formula & space group & case & theory & remark & result & observed \\
\hline
HfMoC₂ & R3̄m & - & PBE & - & DOS near EF (about ±0.2 eV) 0.321 states/eV per atom; avg. Fermi velocity vF 5.054 10⁵ m/s & - \\
HfNbPtSe6 & P3m1 & - & PBE & - & DOS near EF (about ±0.2 eV) 0.331 states/eV per atom & - \\
MnRhHg₂ & Fm3̄m & at 3 gigapascals & PBE & - & DOS near EF (about ±0.2 eV) 0.646 states/eV per atom; avg. Fermi velocity vF 4.790 10⁵ m/s; spin polarization near the Fermi level -23.38 %; largest local magnetic moment (spin contribution) 3.748 Bohr magnetons & - \\
InGaNAs & P3m1 & - & WC & - & DOS near EF (about ±0.2 eV) 0.319 states/eV per atom & - \\
Ru₂IrNi & Pmm2 & uniaxial [100] strain of +1.5% & r2SCAN & - & DOS near EF (about ±0.2 eV) 1.119 states/eV per atom; avg. Fermi velocity vF 3.262 10⁵ m/s & - \\
AlGa3P2Sb2 & Cm & - & PBE & - & DOS near EF (about ±0.2 eV) 0.317 states/eV per atom & - \\
β-Ti & - & - & PBE & - & DOS near EF (about ±0.2 eV) 2.163 states/eV per atom; avg. Fermi velocity vF 3.079 10⁵ m/s; Drude plasma energy ħω_p averaged over directions 6.163 eV; ⟨ρλ⟩ (orientational average) 4.567 10⁻¹⁶ Ω m² & Ti (P63/mmc): plasma energy 2.52 eV (Drude fit by eye to infrared optical constants) \\
HfV₂O₆ & C222 & - & r2SCAN & - & DOS near EF (about ±0.2 eV) 0.180 states/eV per atom; spin polarization near the Fermi level 100 %; largest local magnetic moment (spin contribution) 0.998 Bohr magnetons & - \\
NiAs-type CrTe & - & - & AM05 & not the ground state & DOS near EF (about ±0.2 eV) 1.217 states/eV per atom; largest local magnetic moment (spin contribution) 3.277 Bohr magnetons & ordered moment 2.45 μB (NiAs type, for Cr) \\
TiTa2Nb2Ru5 & P4/mmm & at 7.5 GPa & PBEsol & - & DOS near EF (about ±0.2 eV) 0.886 states/eV per atom & - \\
Hf₂InC MAX phase & - & - & r2SCAN & - & DOS near EF (about ±0.2 eV) 0.228 states/eV per atom & - \\
CoAuAl₆ & P6̄m2 & - & r2SCAN & - & DOS near EF (about ±0.2 eV) 0.512 states/eV per atom & - \\
PdNi₃Ge₂Si₂ & Pm & (100) in-plane biaxial strain of +0.8% & PBE+rVV10L & - & DOS near EF (about ±0.2 eV) 0.300 states/eV per atom; average in-plane stress (tensile positive) 1.822 GPa & - \\
LaMn₂Ag₃ & P6/mmm & same cell size and shape as LaMn₂Ni₃ & WC & - & DOS near EF (about ±0.2 eV) 0.696 states/eV per atom; spin polarization near the Fermi level -60.18 %; largest local magnetic moment (spin contribution) 2.842 Bohr magnetons & - \\
TaTe2 & - & sheet & PBEsol & - & DOS near EF (about ±0.2 eV) 0.677 states/eV per atom & - \\
Be₄MnZn & F4̄3m & - & PW91 & - & DOS near EF (about ±0.2 eV) 0.329 states/eV per atom; spin polarization near the Fermi level -62.12 %; largest local magnetic moment (spin contribution) 2.551 Bohr magnetons & - \\
Ti2InC & P63/mmc & +2.25% uniaxial strain along [11-20] & WC & - & DOS near EF (about ±0.2 eV) 0.314 states/eV per atom & - \\
WReS₃Te & P3m1 & - & r²SCAN+rVV10 & - & DOS near EF (about ±0.2 eV) 0.315 states/eV per atom; spin polarization near the Fermi level 46.71 %; largest local magnetic moment (spin contribution) 0.593 Bohr magnetons & - \\
Na₂HgCl₃ & P3̄m1 & - & PBEsol & - & DOS near EF (about ±0.2 eV) 0.737 states/eV per atom & - \\
SrSi2 & P-3m1 & on the lattice of CaSi2 & PBE & - & DOS near EF (about ±0.2 eV) 0.230 states/eV per atom; avg. Fermi velocity vF 6.231 10⁵ m/s; Drude plasma energy ħω_p averaged over directions 3.584 eV; basal-plane Drude plasma energy ħω_p 3.833 eV; free-carrier plasma energy in the c direction 3.025 eV; ⟨ρλ⟩ (orientational average) 27.93 10⁻¹⁶ Ω m² & - \\
RhAuPb₄ & I422 & - & PBE & - & DOS near EF (about ±0.2 eV) 0.537 states/eV per atom & - \\
Ni₄N & P4̄3m & - & PBE & - & DOS near EF (about ±0.2 eV) 0.889 states/eV per atom & - \\
HfTiGe₂ & Cmmm & uniaxial [010] strain of +3% & r²SCAN+rVV10 & - & DOS near EF (about ±0.2 eV) 0.407 states/eV per atom & - \\
IrPt₂PdSi₄ & Pm & - & revPBE & - & DOS near EF (about ±0.2 eV) 0.244 states/eV per atom & - \\